crystal & symmetry & case & functional & remark & result & experimental value \\
\hline
cerussite (PbCO$_3$) & - & (010) surface plane, d$_{slab}$ = 10.5 Å & PBE & - & mean nearest-neighbour distance 1.542 Å; geometric slab thickness excluding atomic radii 9.950 Å; minimum interatomic distance 1.257 Å & - \\
GaAlN2 & P3m1 & Mg substituting for Al (site 1 of 2), 1 in 8 & PBE & - & lattice parameter along the a axis 3.184 Å; unit-cell parameter c 10.33 Å; average distance from the dopant site to its 4 nearest neighbors 2.047 Å; volume change per atom 1.293 % & - \\
Al7P2As5 & R3m & neutral P vacancy (site 1 of 2), 56-atom cell & HSEsol & doubtful & theoretical largest gap near E$_F$ 0.616 eV; net spin magnetic moment per cell 0.500 μ_B; highest spin moment of any atom 0.036 μ_B & - \\
CdCaF$_4$(11$\bar{2}$0) & No. 166 & d$_{slab}$ = 5.7 Å & HSE06@PBE & - & theoretical E$_g$^dir 6.207 eV & - \\
WSSe & No. 8 & - & PBE+D3(BJ) & - & mean layer spacing 6.258 Å & - \\
Mg$_2$BaN$_2$(110) & No. 10 & d$_{slab}$ = 10.7 Å & PBE & - & electronic DOS in a window of about ±0.2 eV centered on the Fermi energy 0.094 states/eV per atom & - \\
Fe$_2$SSe & No. 11 & atomically thin sheet, 1L & rVV10 & doubtful & mean nearest-neighbour distance 2.207 Å; vertical height h between the lowest and highest atoms 2.869 Å; lattice parameter along the a axis 3.649 Å; unit-cell parameter b 7.286 Å & - \\
ZnMg$_3$S$_4$(110) & No. 123 & d$_{slab}$ = 5.1 Å & LDA & - & mean nearest-neighbour distance 2.462 Å; geometric slab thickness excluding atomic radii 2.791 Å; minimum interatomic distance 2.343 Å & - \\
Rh$_2$Ir(11$\bar{2}$0) & No. 164 & d$_{slab}$ = 4.1 Å & PBE & - & WF 4.59 eV & - \\
briartite (FeCu$_2$GeS$_4$) & - & - & PBE & not the ground state & lattice parameter along the a axis 5.332 Å; unit-cell parameter c 10.57 Å & a = 5.335, c = 10.523 Å (295 K, powder XRD) \\
BeCdSn2P4 & I-4 & (100) surface, 5.7 Å film & PBE+D3 & - & ionisation energy 4.47 eV & - \\
FeCuCl$_4$ & No. 12 & atomically thin sheet, 1L & rev-vdW-DF2 & - & WF 6.38 eV & - \\
Cd2SeSO8 & Pm, No. 6 & - & PBE & - & volume per atom 13.8 Å3/atom & - \\
NiCoSi$_2$(001) & No. 4 & d$_{slab}$ = 13.3 Å & r²SCAN & doubtful: it includes the strain energy of another functional's geometry & surface energy σ 1.36 J m⁻² & - \\
SnHfSiGeO$_8$ & No. 119 & neutral hydrogen at an interstitial site, 24-atom host supercell & r²SCAN & - & maximum host-atom displacement 0.457 Å & - \\
ZnMgSSe & No. 156 & - & SevenNet-0 (machine-learned potential) & - & bulk modulus 54 GPa & - \\
GaAl$_3$As$_4$ & No. 215 & - & MACE-MPA-0 (machine-learned potential) & - & speed of sound (shear waves, polycrystal) 2.951 km s⁻¹; elastic Debye temperature θ$_D$ 343.1 K & - \\
ilmenite CdSnO3 & R-3 & - & MACE-MPA-0+D3(BJ) (machine-learned potential) & - & formation energy -1.67 eV per atom & - \\
V$_2$Nb$_2$Ta$_2$ZrHfC$_8$ & No. 160 & - & PBEsol & - & volume per atom 10.8 Å3/atom & - \\
In$_3$AsSb$_2$(10$\bar{1}$0) & No. 164 & d$_{slab}$ = 3.5 Å & PBEsol & - & surface energy σ 0.53 J m⁻² & - \\
InSbSTe$_2$ & No. 160 & atomically thin sheet, layer count 2 & HSE06@PBE & - & theoretical E$_g$^dir 1.238 eV & - \\
B2 AlRh & - & - & r²SCAN & - & electronic DOS in a window of about ±0.2 eV centered on the Fermi energy 0.242 states/eV per atom; Fermi velocity averaged over the Fermi surface 6.148 10⁵ m/s & - \\
W$_2$SnHfO$_{10}$ & No. 6 & - & r²SCAN & doubtful & conduction-band effective mass 1.03 m₀ & - \\
Ga3P2As & Imm2 & (100) surface, 5.8 Å film & PBEsol+D3 & - & ionisation energy 5.25 eV & - \\
gamma-P$_3$N$_5$ & No. 44 & - & r²SCAN & - & volume per atom 9.3 Å3/atom & volume 9.25 Å³/atom (diffraction) \\
hexagonal delafossite ScCuO$_2$(11$\bar{2}$0) & - & d$_{slab}$ = 6.4 Å & PBE & - & EA 1.80 eV & - \\
WNbSe$_4$ & No. 12 & - & PBE+D3(BJ) & - & formation energy -0.70 eV per atom & - \\
HfZrTi2O8 & C222 & - & PBEsol & - & average bond length from Zr to its 6 closest atoms 2.071 Å & - \\
Al$_4$GaSb$_5$(100) & No. 44 & d$_{slab}$ = 6.5 Å & PBEsol & - & surface energy σ 0.65 J m⁻² & - \\
CsTlClI & P4mm & - & HSE06@PBE & - & theoretical E$_g$^dir 3.349 eV & - \\
Te-I(0001) & - & d$_{slab}$ = 6.0 Å & r²SCAN & - & EA 5.33 eV & Te (P3121): electron affinity 4.6 eV \\
In2GaSbAs2 & P3m1 & (11-20) surface, 4.3 Å film & PW91 & - & ionisation energy 4.99 eV & - \\